First-principles data

When lanthanum (space group #191) is calculated with r2SCAN+rVV10, the volume per atom is 36 A^3/atom. In the lab, La (Fm-3m) shows a volume of 37.30 Å³/atom (diffraction).
When Li2BaAl2O2N2 (space group P4/m) is calculated with r2SCAN meta-GGA, the total magnetic moment per atom is 0.0 Bohr magnetons per atom.
We ran HSE06 hybrid DFT on AgIO4 (space group I41/a) and found that its computed minimum direct energy gap is 2.02 eV and its computed Eg (with SOC) is 1.67 eV. In the lab, AgIO4 (I41/a) shows a band gap of 1.69 eV (direct).
We ran r2SCAN+rVV10 on the Na₄MgGa₂SnO₈ (121) surface (space group #10) and found that its surface formation energy is 1.0 J m⁻².
We ran r2SCAN meta-GGA on AgSe (space group #63) and found that its volume per atom is 25 A^3/atom.
When the W₅TcAs₁₂ (001) surface (space group #2) is calculated with RPBE, the DFT (RPBE) adsorption energy for H* is 0.01 eV, the RPBE adsorption energy of OH is 0.37 eV and the energy of adsorption of H minus that of OH using the Hammer–Hansen–Nørskov revised PBE (RPBE) functional is -0.37 eV.
When a neutral vacancy on the Cu sublattice (V_Cu) in Cu₂₁W₁₁Se₄S₄₀ (space group #5) is calculated with r2SCAN meta-GGA, the total magnetic moment change ΔM upon vacancy formation is 0.00 Bohr magnetons.
We ran r2SCAN+rVV10 on Na₂SeS₄ (space group #14) and found that its computed minimum direct energy gap is 1.58 eV and its computed Eg (with SOC) is 1.54 eV.
When the ZrSn₂ (010) surface (space group #70) is calculated with r2SCAN meta-GGA, the work function φ is 4.4 eV.
When LiTa₄B₅ (space group #63) is calculated with r2SCAN meta-GGA, the total magnetic moment per atom is 0.0 Bohr magnetons per atom.
We ran HSE06 hybrid DFT on BaLaRhTiO₆ (space group #11) and found that its computed bandgap is 2.9 eV.
When tungsten carbide (space group #221) is calculated with r2SCAN meta-GGA, the computed bandgap is 0.0 eV. Experiment gives WC (P-6m2) a band gap of 0 eV (a metal, no gap).